{"compound": "NaLiZnS2", "space_group": "#156", "method": "BLYP+D3", "hole effective mass (harmonic mean over directions) [m_e]": 0.760}
{"compound": "FeGa5", "space_group": "I4/mcm", "method": "PBEsol", "formation energy per atom [eV per atom]": -0.12}
{"compound": "Mo3S4Se2", "space_group": "#8", "system": "4 GPa", "method": "HSE06+D3", "atomic volume [Å3/atom]": 17.1}
{"compound": "Ba3SrGe2O8", "space_group": "#38", "system": "under +1.5% shear between [100] and [010]", "method": "r2SCAN", "strain energy E_s [meV/atom]": 0.568, "τ_shear [GPa]": 0.849}
{"compound": "MgY2SiSe6", "space_group": "R-3", "method": "SevenNet-l3i5 (machine-learned potential)", "atomic volume [Å3/atom]": 25.1}
{"compound": "Sr2PdH4", "space_group": "I4/mmm", "method": "PBEsol", "B_0 [GPa]": 42}
{"compound": "Al4SiC4", "space_group": "P63mc", "method": "r2SCAN-L", "atomic volume [Å3/atom]": 11.1, "observed": "volume 11.20 Å³/atom (298 K, diffraction)"}
{"compound": "Rb2AgLaCl6", "space_group": "#225", "system": "biaxially strained by -0.75% in the (110) plane", "method": "PBEsol", "atomic volume [Å3/atom]": 31.1}
{"compound": "ScVIr6", "space_group": "#123", "method": "PBEsol", "atomic volume [Å3/atom]": 14.2}
{"compound": "Nb3Sb2", "space_group": "#166", "system": "1 GPa", "method": "LDA+SOC", "mean density of states in a window of roughly ±0.2 eV centred on E_F [states/eV per atom]": 0.686}
{"compound": "LaSn", "space_group": "#63", "method": "PBEsol", "mean density of states in a window of roughly ±0.2 eV centred on E_F [states/eV per atom]": 0.828, "average Fermi velocity [10⁵ m/s]": 3.245}
{"compound": "Cs2TeBr6", "space_group": "#225", "system": "with the lattice vectors of Cs2TeI6", "method": "DD-r2SCANH", "calculated lowest direct band-gap energy E_dir [eV]": 4.461}
{"compound": "Cu2CdGeS4", "space_group": "#39", "method": "PBEsol", "total-energy difference E − E(ordered I-42m) [meV/atom]": 21.66}
{"compound": "ScCsSe2O8", "space_group": "P-3m1", "method": "r2SCAN", "calculated lowest direct band-gap energy E_dir [eV]": 4.449}
{"compound": "MgCdPbHgSe4", "space_group": "#82", "method": "CHGNet 0.3.0 (machine-learned potential)", "atomic volume [Å3/atom]": 31.5}
{"compound": "LiAgAl2Sn2Se8", "space_group": "#44", "system": "+1% uniaxial deformation along [001]", "method": "PBEsol", "atomic volume [Å3/atom]": 23.3}
{"compound": "Hf4TiS5Se5", "space_group": "#156", "system": "biaxially strained by -1% in the (0001) plane", "method": "r2SCAN+D3(BJ)", "strain energy E_s [meV/atom]": 2.389, "average in-plane stress (tensile positive) [GPa]": -1.672}
{"compound": "Ti2NbAl5", "space_group": "I4/mmm", "method": "PBEsol", "B_0 [GPa]": 126}
{"compound": "L12 Ni3Sn", "system": "under biaxial strain of +1% in the (001) plane, other dimensions fixed", "method": "OFR2", "average Fermi velocity [10⁵ m/s]": 1.441, "strain energy E_s [meV/atom]": 2.929, "average in-plane stress (tensile positive) [GPa]": 4.018}
{"compound": "V3Ta2Al", "space_group": "#123", "method": "MS2", "remark": "doubtful: it includes the strain energy of another functional's geometry", "formation energy per atom [eV per atom]": -0.07}
{"compound": "Gd2B3C2", "space_group": "#65", "system": "+1.5% uniaxial deformation along [001]", "method": "r2SCAN-L", "net spin moment [Bohr magnetons per atom]": 2.04}
{"compound": "Ca5Ir3S12", "space_group": "#189", "method": "MACE-MPA-0 (machine-learned potential)", "atomic volume [Å3/atom]": 20.8}
{"compound": "Li4CaBi2", "space_group": "#166", "method": "LDA", "hole effective mass (harmonic mean over directions) [m_e]": 0.175}
{"compound": "SbGaS2Se", "space_group": "#36", "method": "rev-vdW-DF2", "threshold energy for strong absorption (10 per micrometer) [eV]": 1.962, "reflectivity R(λ = 589 nm) [%]": 37.92, "optical constant n at 589 nm": 4.104, "extinction coefficient at 589 nm": 0.625, "optical constant n at 193 nm": 1.428, "extinction coefficient at 193 nm": 1.844}
{"compound": "KYCl2Br2", "space_group": "#160", "method": "PBEsol", "formation energy per atom [eV per atom]": -2.06}
{"compound": "ramsdellite-type TiO2", "system": "-1.5% uniaxial deformation along [010]", "method": "DD-r2SCANH", "calculated lowest direct band-gap energy E_dir [eV]": 4.700, "observed": "unstrained TiO2 (anatase, I41/amd): smallest direct gap 3.98 eV (experiment quoted from earlier work)"}
{"compound": "CaMoO4", "space_group": "#88", "system": "16 GPa", "method": "HSE06", "calculated electronic band gap [eV]": 4.98, "observed": "CaMoO4 (tetragonal scheelite, I41/a) at ambient pressure: band gap 4.5 eV (single crystal, optical absorption)"}
{"compound": "Y2ScGaN4", "space_group": "Pmm2", "method": "PET-OMat-S (machine-learned potential)", "formation energy per atom [eV per atom]": -1.30}
{"compound": "C2H2Cl4", "space_group": "#14", "system": "1 GPa", "method": "SevenNet-l3i5+D3(BJ) (machine-learned potential)", "remark": "without LO-TO splitting", "maximum zone-center phonon frequency (no LO-TO splitting) [cm^-1]": 3129}
{"compound": "Li4UO5", "space_group": "#87", "system": "biaxially strained by +1.5% in the (001) plane", "method": "r2SCAN+rVV10+SOC", "strain energy E_s [meV/atom]": 2.251, "average in-plane stress (tensile positive) [GPa]": 2.352}
{"compound": "VMnFeMg", "space_group": "#131", "method": "r2SCAN", "remark": "doubtful", "mean density of states in a window of roughly ±0.4 eV centred on E_F [states/eV per atom]": 0.461, "spin polarization P close to the Fermi level [%]": 13.88, "largest local spin magnetic moment μ_spin [μB]": 3.645, "total-energy difference E − E(ordered F-43m) [meV/atom]": 8.752}
{"compound": "ZnCd5Se3Te3", "space_group": "#6", "method": "HSE06", "theoretical density [g/cm3]": 5.565, "mean nearest-neighbour (NN) spacing [Å]": 2.673, "lattice parameter along the a axis [Å]": 7.693, "b lattice parameter [Å]": 4.434, "cell length c [Å]": 10.91, "cell angle beta (conventional cell) [°]": 90.14}